DFT results

According to B3LYP, triclinic Ba$_{7}$ScW$_{8}$O$_{32}$ (#1) (remark: the magnetic order is undecided) has a largest site-resolved magnetic moment of 0.51 μ_B and a magnetic polarization J of 0.01 T.
According to r2SCAN, orthorhombic Rb$_{2}$CuF$_{5}$ (#62) has a largest site-resolved magnetic moment of 1.14 μ_B, a magnetic polarization J of 0.00 T and an energy by which FM order is favored over the best competing order of -91 meV per magnetic atom.
According to r2SCAN+U, SrFeTeO6 (C2) (remark: the magnetic order is undecided) has a largest site-resolved magnetic moment of 3.40 μ_B, a magnetic polarization J of 0.38 T and an energy by which FM order is favored over the best competing order of 0.0 meV per magnetic atom.
According to r2SCAN, hexagonal GdRhIn (#189) (remark: the magnetic order is undecided) has a largest site-resolved magnetic moment of 7.10 μ_B, a magnetic polarization J of 0.00 T, a magnitude of the spin polarisation P at the Fermi energy of 0.00 % and an energy by which FM order is favored over the best competing order of -3 meV per magnetic atom.
According to r2SCAN+rVV10, triclinic Bi$_{24}$NbSb$_{7}$Se$_{48}$ (#1) (remark: the magnetic order is undecided) has a largest site-resolved magnetic moment of 1.11 μ_B, a magnetic polarization J of 0.01 T and an energy by which FM order is favored over the best competing order of 0.0 meV per magnetic atom.
At the r2SCAN level, trigonal Fe$_{2}$Co$_{3}$Al (#164) shows a largest site-resolved magnetic moment of 3.00 μ_B, a magnetic polarization J of 1.71 T, a magnitude of the spin polarisation P at the Fermi energy of 100 % and an energy by which FM order is favored over the best competing order of 142 meV per magnetic atom.
In experiments on FeB (Pnma), the ordered moment is 1.1 μB (for Fe, 4 K, magnetisation) and the saturation moment per atom is 0.56 μB (FeB type, bulk magnetic measurements). According to r2SCAN, beta-FeB (#62) has a largest site-resolved magnetic moment of 2.19 μ_B, a magnetic polarization J of 0.00 T, a magnitude of the spin polarisation P at the Fermi energy of 0.00 % and an energy by which FM order is favored over the best competing order of -11 meV per magnetic atom.
According to r2SCAN, orthorhombic Ba$_{3}$AlO$_{5}$ (#62) has a largest site-resolved magnetic moment of 0.82 μ_B, a magnetic polarization J of 0.00 T and an energy by which FM order is favored over the best competing order of -1 meV per magnetic atom.